Calculated properties

1. tetragonal CoPtNi2Al2 (P4mm, tetragonal), (110) surface, t_film = 6.0 Å: SOGGA (remark: doubtful: it includes the strain energy of another functional's geometry) surface energy γ 2.14 J m⁻²
2. IrRhGe4 (I41/amd), (100) surface, 8.3 Å film: PBEsol density of electronic states g(E) within roughly 0.2 eV on either side of the Fermi level 0.545 states/eV per atom
3. trigonal Ca3LaPt8 (P3m1, trigonal), neutral Pt monovacancy (site 1 of 4), 36-atom supercell, referenced to the pure elements: PET-OMat-S (machine-learned potential) E_form 1.45 eV
4. cubic Zr6RhSn (Pm-3, cubic), Cu substituting for Rh, sublattice concentration 1/4: AM05 (remark: doubtful: it includes the strain energy of another functional's geometry) energy of substitution 1.15 eV
5. Pd6NiAl2, thin film exposing the (001) face, film thickness ca. 12 Å, Miller indices {110} in the underlying tetragonal lattice, Mg substitution at the outermost Al positions: PBEsol magnetic moment 0.07 Bohr magnetons per atom
6. orthorhombic LaCuO3 (Imma, orthorhombic), Pd substituting for Cu, sublattice concentration 1/8: PBEsol density of electronic states g(E) within roughly 0.4 eV on either side of the Fermi level 0.274 states/eV per atom
7. Li2ScInTe4 (Fdd2): PBEsol bulk modulus B 44 GPa
8. tetragonal PbTiO3 (P4mm): LDA V/N 12.1 Å3/atom; vs observed: volume = 12.66 Å³/atom (90 K, diffraction)
9. TiIrSi (P-6m2): vdW-DF-cx density of electronic states g(E) within roughly 0.4 eV on either side of the Fermi level 0.670 states/eV per atom
10. tetragonal SrNiGa3 (I4mm, tetragonal), neutral Ga monovacancy (5-fold site), 25-site supercell: PBEsol density of electronic states g(E) within roughly 0.4 eV on either side of the Fermi level 0.531 states/eV per atom
11. monoclinic Cu3Si (tricopper silicide) (C2/m, monoclinic): rev-vdW-DF2 density of electronic states g(E) within roughly 0.4 eV on either side of the Fermi level 0.304 states/eV per atom
12. tetragonal Ca2NbPt3Ge4 (P-4m2, tetragonal), neutral H interstitial defect, 30-atom supercell, referenced to the pure elements: PBEsol E_form 0.10 eV
13. rhombohedral Cd5S3Te2 (R3m, rhombohedral), Cl substituting for S (site 2 of 3), sublattice concentration 1/12: LDA (remark: doubtful: it includes the strain energy of another functional's geometry) energy of substitution 0.22 eV
14. trigonal Ti6NiBi2 (P31m, trigonal): HSE06 density of electronic states g(E) within roughly 0.4 eV on either side of the Fermi level 0.642 states/eV per atom
15. tetragonal CaRuRhC2 (I-4m2, tetragonal), (100) surface, t_film = 14.8 Å: r2SCAN+SOC electron work function 4.70 eV
16. tetragonal CsAgO (I4/mmm, tetragonal), Pb substituting for Ag, sublattice concentration 1/12: LDA calculated largest eigenvalue gap in the neighborhood of the Fermi level 1.119 eV, calculated energy gap between occupied and unoccupied states 0.063 eV
17. tetragonal TaAuAg (P4/nmm, tetragonal): HSE06 density of electronic states g(E) within roughly 0.2 eV on either side of the Fermi level 0.319 states/eV per atom
18. tetragonal BaMg2AgZn (I4mm, tetragonal): r2SCAN+SOC E_form -0.18 eV atom⁻¹
19. tetragonal ScAg4 (I4/m, tetragonal): vdW-DF3-opt1 density of electronic states g(E) within roughly 0.4 eV on either side of the Fermi level 0.338 states/eV per atom
20. hexagonal Y3PtIn5 (P-62m, hexagonal), (10-10) surface, t_film = 19.2 Å: HSEsol (remark: doubtful: it includes the strain energy of another functional's geometry) surface energy γ 1.20 J m⁻²
21. tetragonal Sr2Ag3AlSn4 (P-4m2, tetragonal), neutral Ag monovacancy (5-fold site), 30-site supercell: r2SCAN mean outward NN displacement Δr around the defect -0.134 Å, largest displacement magnitude among host-lattice atoms 0.243 Å
22. hexagonal Sc3NiGa3Ge2 (P-62m, hexagonal), (10-10) surface, t_film = 17.2 Å: HSEsol density of electronic states g(E) within roughly 0.2 eV on either side of the Fermi level 0.315 states/eV per atom
23. tetragonal Ta2Co (I4/mcm, tetragonal), Cd substituting for Ta, sublattice concentration 1/16: r2SCAN density of electronic states g(E) within roughly 0.4 eV on either side of the Fermi level 0.883 states/eV per atom
24. tetragonal Zr2NbAu (P4/mmm, tetragonal): SCAN+rVV10 (remark: doubtful: it includes the strain energy of another functional's geometry) E_form -0.41 eV atom⁻¹